1. cubic rubidium hydride (Fm3̄m, #225), on the lattice of CsH: DFT (PBE) Poisson's ratio (Hill average) 0.110, longitudinal speed of sound in a polycrystal 2.463 km/s, transverse speed of sound in a polycrystal 1.631 km/s, elastic Debye temperature 165.2 K
2. cubic perovskite AgMgF₃: DFT (PBEsol) Poisson's ratio (Hill average) 0.306, longitudinal speed of sound in a polycrystal 5.199 km/s, transverse speed of sound in a polycrystal 2.748 km/s, elastic Debye temperature 399.1 K
3. cubic LuIn₃ (Pm3̄m, #221): DFT (PBEsol) Poisson's ratio (Hill average) 0.303, longitudinal speed of sound in a polycrystal 3.290 km/s, transverse speed of sound in a polycrystal 1.748 km/s, elastic Debye temperature 204.1 K [measured: Debye temperature = 151 K (single crystal, Grüneisen-Bloch fit to resistivity)]
4. LiCdF3 (Pm-3m): DFT (r2SCAN) Poisson's ratio (Hill average) 0.293, longitudinal speed of sound in a polycrystal 5.446 km/s, transverse speed of sound in a polycrystal 2.946 km/s, elastic Debye temperature 456.6 K
5. cubic hafnium(IV) carbide (Fm3̄m, #225), on the lattice of TiC: DFT (PBEsol) Poisson's ratio (Hill average) 0.274, longitudinal speed of sound in a polycrystal 7.662 km/s, transverse speed of sound in a polycrystal 4.279 km/s, elastic Debye temperature 660.4 K [measured: unstrained HfC (NaCl type, Fm-3m): Poisson's ratio = 0.166 (298 K, sample density 11.94 g/cm3, not fully dense), Debye temperature = 549 K (calorimetric)]
6. antiperovskite Cr₃GaN (Pm3̄m, #221): DFT-LDA Poisson's ratio (Hill average) 0.297, longitudinal speed of sound in a polycrystal 7.827 km/s, transverse speed of sound in a polycrystal 4.209 km/s, elastic Debye temperature 638.5 K
7. cubic dimagnesium germanide: DFT (PBE) Poisson's ratio (Hill average) 0.171, longitudinal speed of sound in a polycrystal 5.919 km/s, transverse speed of sound in a polycrystal 3.728 km/s, elastic Debye temperature 435.3 K [measured: Debye temperature = 492 K (from elastic constants measured by sound velocities at 80-300 K)]
8. cubic perovskite PbMoO3 (Pm-3m): DFT (PBEsol) Poisson's ratio (Hill average) 0.377, longitudinal speed of sound in a polycrystal 5.515 km/s, transverse speed of sound in a polycrystal 2.454 km/s, elastic Debye temperature 354.6 K
9. Hf3Ge (Pm-3n), on the lattice of Nb3Ge: DFT (PBE) Poisson's ratio (Hill average) 0.340, longitudinal speed of sound in a polycrystal 4.531 km/s, transverse speed of sound in a polycrystal 2.233 km/s, elastic Debye temperature 289.1 K
10. cubic LiAg₇ (Fm3̄m, #225), on the lattice of LiPt7: DFT-LDA Poisson's ratio (Hill average) 0.367, longitudinal speed of sound in a polycrystal 4.996 km/s, transverse speed of sound in a polycrystal 2.287 km/s, elastic Debye temperature 316.3 K
11. cubic CaIn (Pm3̄m, #221): DFT-LDA Poisson's ratio (Hill average) 0.261, longitudinal speed of sound in a polycrystal 3.934 km/s, transverse speed of sound in a polycrystal 2.237 km/s, elastic Debye temperature 249.9 K
12. cubic GaAlO₃ (Pm3̄m, #221), on the lattice of InAlO3: DFT (PBEsol) Poisson's ratio (Hill average) 0.323, longitudinal speed of sound in a polycrystal 7.098 km/s, transverse speed of sound in a polycrystal 3.627 km/s, elastic Debye temperature 562.5 K